First-principles data

* B2 HfRu (Pm-3m): PBE ΔHf -0.80 eV/atom; vs expt.: formation enthalpy -184 kJ/mol (by calorimetry)
* SiGe (P3m1), +1.2% uniaxial strain along [11-20]: GFN1-xTB (tight binding) atomic volume 23.2 Å3/atom
* BCT-ZnO, -1% uniaxial strain along [001]: SevenNet-l3i5 (machine-learned potential) (remark: without LO-TO splitting) top zone-centre optical mode 547 1/cm; vs expt.: unstrained ZnO (P63mc): highest zone-centre phonon 551.7 cm⁻¹ (single crystal, 10 K, inelastic neutron scattering)
* γ-Ge₃N₄ (Fd3̄m): PET-OMAD-S (machine-learned potential) relative energy vs. the P63/m polymorph 47.95 meV/atom
* Hf2Si3C5 (R3m), +2% biaxial strain in the (0001) plane: PBE atomic volume 13.1 Å3/atom
* tetragonal LuCuF₂Cl₂ (P4mm): PET-MAD-S 1.6 (machine-learned potential) (remark: doubtful: it includes the strain energy of another functional's geometry) ΔHf -2.52 eV/atom
* orthorhombic barium calcium zirconium oxide BaCaZr₂O₆ (Pmm2): MACE-MPA-0 (machine-learned potential) ΔHf -3.32 eV/atom
* orthorhombic yttrium scandium indium nitride YScInN₃ (Imm2): PBEsol εs 52.9
* CuAu-ordered InGaSb2 (P-4m2): HSEsol (remark: doubtful: it includes the strain energy of another functional's geometry) relative energy E_rel (reference: R3m ordering) -6.970 meV/atom
* NbWS₂Se₂, ultrathin sheet: LDA+SOC (remark: doubtful) work function Φ 5.66 eV
* orthorhombic indium lead iodide InPbI₃ (Cmcm): r2SCAN calculated minimum direct energy gap 2.269 eV
* tetragonal Sr₃Ga₂O₅Cl₂ (I4/mmm): LDA hole eff. mass (directional harmonic avg.) 1.469 m₀
* Ge9C (Cm), +3% biaxial strain in the (010) plane: PET-MAD-S 1.6 (machine-learned potential) atomic volume 21.2 Å3/atom
* Li2LaBiS4 (C2/m): PET-MAD-S 1.6+D3(BJ) (machine-learned potential) shear modulus (VRH average) 22.86 GPa, E_VRH 58.91 GPa, Voigt-Reuss-Hill Poisson ratio ν_VRH 0.288, vL (polycrystal) 4.052 km s⁻¹, transverse elastic wave velocity in the polycrystal 2.210 km s⁻¹, θD from the mean sound velocity 263.0 K
* tetragonal platinum indium antimonide Pt₆InSb (P4/mmm): PET-MAD-S 1.6 (machine-learned potential) (remark: without LO-TO splitting) top zone-centre optical mode 165 1/cm
* monoclinic Ga₆N₅P (Cm), +2% biaxial strain in the (001) plane: PBE longest N bond length in the first coordination shell 2.074 angstrom, (001) out-of-plane strain -1.402 %
* Sb (Pm-3m): PET-OMat-S (machine-learned potential) bulk modulus B 39 GPa; vs expt.: Sb (R-3m): bulk modulus 42 GPa (298 K)
* monoclinic iron cobalt nickel boride Fe₂CoNiB₄ (Pm), +2% biaxial strain in the (010) plane: PBEsol longest Co bond length in the first coordination shell 2.160 angstrom, (010) out-of-plane strain -1.992 %
* monoclinic chromium iron cobalt nitride CrFeCo₂N₄ (Cm), -0.5% biaxial strain in the (001) plane: r2SCAN near-Fermi-level density of states (DOS, window half-width ≈ 0.2 eV) 0.686 states/eV per atom, strain energy Es 0.490 meV/atom, mean in-plane stress σ∥ (positive = tensile) -1.368 GPa
* hexagonal mercury sulfide HgS (P6₃mc), started as P63mc (form 2): r2SCAN atomic volume 26.2 Å3/atom; vs expt.: HgS (F-43m): volume 25.05 Å³/atom (diffraction)
* GeSiO4 (Cmmm), +1% uniaxial strain along [010]: PET-MAD-S 1.6 (machine-learned potential) (remark: without LO-TO splitting) top zone-centre optical mode 878 1/cm
* clinopyroxene MgGeO₃ (C2/c): PBEsol atomic volume 10.9 Å3/atom; vs expt.: volume 10.88 Å³/atom (293 K, diffraction)
* HfTaC2 (P4/mmm): PBE near-Fermi-level density of states (DOS, window half-width ≈ 0.2 eV) 0.272 states/eV per atom
* orthorhombic manganese telluride MnTe (Cmcm), -2% uniaxial strain along [010]: PBEsol near-Fermi-level density of states (DOS, window half-width ≈ 0.4 eV) 0.718 states/eV per atom, maximum spin magnetic moment on a single atom 3.431 μB, strain energy Es 1.971 meV/atom, uniaxial tensile stress (negative in compression) -1.313 GPa; vs expt.: unstrained MnTe (NiAs type, P63/mmc): ordered moment 5 μB (for Mn)